Computed values

The (11-20) surface plane of ordered ZnS0.5Se0.5 (R3m) (t_film = 4.0 Å) was studied in CHGNet 0.3.0+D3(BJ) (machine-learned potential), where its surface formation energy equals 0.49 J/m^2.
The (101) surface plane of Bi2O2Se (I4/mmm) (t_film = 11.1 Å) was studied in DFT (PBEsol), where its average nearest-neighbor distance ⟨dNN⟩ equals 2.354 Å, its distance between the top and bottom atomic planes of the slab equals 9.615 Å and its minimum distance between any two atoms equals 2.158 Å.
Within DFT (PBE), a (110) thin film of RuFe (about 8 Å thick, with nickel in place of the outermost ruthenium) is found to have an electron work function of 4.61 eV.
Within TPSS, ordered K0.25Rb0.75H (Pm-3m) (remark: doubtful: it includes the strain energy of another functional's geometry) is found to have an alloy formation enthalpy from the Fm-3m parent compounds RbH and KH of 5.959 meV/atom.
Within r2SCAN+D3(BJ), a sheet of Sb4Se3Te3 (C2/m) (1 layer) (remark: doubtful) is found to have a mh* (harmonic average over directions) of 0.887 m0.
Within DFT (PBEsol), ScGa2AlN4 (P2/m) is found to have an ε(0) of 46.1.
Within DFT (PBEsol), a (10-10) thin film of InN (about 12 Å thick, with boron in place of the outermost indium) is found to have an ionization potential of 5.47 eV.
rutile-type SiO2 was studied in PBE+D3(BJ), where its calculated Eg^dir equals 5.436 eV. When it is measured, the optical gap is 8.75 eV (single crystal, 290 K, optical absorption threshold).
The (110) surface plane of VPtSi (F-43m) (t_film = 4.1 Å) was studied in DFT (PBE) (remark: doubtful), where its density of states within about 0.2 eV of the Fermi energy equals 0.541 states/eV per atom and its spin polarization near the Fermi level equals 33.77 %.
Within DFT (PBE), ordered Cd0.5Zn0.5WO4 (P2) is found to have a lattice parameter a of 4.910 Å, a cell parameter along the b axis of 5.972 Å and a c of 5.050 Å.
The (010) surface plane of Fe2Co (Fmmm) (t_film = 4.0 Å) was studied in DFT (PBEsol), where its electron work function equals 4.90 eV.
Hf2Ag (I4/mmm) was studied in r2SCAN meta-GGA, where its density of states within about 0.2 eV of the Fermi energy equals 0.354 states/eV per atom and its average Fermi velocity equals 5.052 10⁵ m/s.